DFT results

With SCAN+rVV10, we obtain for Co2FeAl in Fm-3m a near-Fermi-level density of states (DOS, window half-width ≈ 0.4 eV) of 0.325 states/eV per atom, a spin polarization near the Fermi level of 23.60 % and a largest atomic spin magnetic moment of 2.868 Bohr magnetons. In the lab, CoFe0.5Al0.5 (Pm-3m) shows an ordered moment of 2.68 μB (film, 10 nm, for Fe, 300 K, XMCD sum rules).